First-principles data

tetragonal MnFe6Hg (#129) by DFT (r2SCAN) → volume 13.4 Å³ per atom
Sr2BiBr (I41/amd) by r²SCAN+rVV10 → volume 36.6 Å³ per atom
monoclinic Au5Bi2Sb4 (#15) by r²SCAN+D4 → volume 25.1 Å³ per atom
monoclinic SrCa2O3 (#12) by DFT (r2SCAN) → volume 14.9 Å³ per atom
tetragonal TiNi15Cu14H16 (#75) by DFT (r2SCAN) → volume 8.0 Å³ per atom
monoclinic niobium diarsenide (NbAs2) (#12) by DFT (r2SCAN) → volume 18.2 Å³ per atom [measured: volume 18.01 Å³/atom (295 K, diffraction)]
Mg3Pt5B (P63/mcm) by DFT (r2SCAN) → volume 15.0 Å³ per atom
monoclinic Nb4WCN4 (#5) by DFT (r2SCAN) → volume 10.8 Å³ per atom
SrTh3Al8 (Pmmn) by DFT (r2SCAN) → volume 24.2 Å³ per atom
rhombohedral LiReO3 (#161) by DFT (r2SCAN) → volume 10.0 Å³ per atom
tetragonal TaNi13Pd2Al4 (#84) by DFT (r2SCAN) → volume 11.7 Å³ per atom
rhombohedral calcium zirconate (CaZrO3) (#148) by DFT (r2SCAN) → volume 13.7 Å³ per atom [measured: CaZrO3 (Pm-3m): volume 12.99 Å³/atom (diffraction)]
tetragonal TiVO4 (#84) by DFT (r2SCAN) → volume 12.4 Å³ per atom
triclinic CuSc15O16(SeO3)8 (#1) by DFT (r2SCAN) → volume 13.3 Å³ per atom
BaAg23CdNi7F48 (P-1) by r²SCAN+U → volume 13.8 Å³ per atom
monoclinic Ba3Pt2O7 (#9) by DFT (r2SCAN) → volume 16.2 Å³ per atom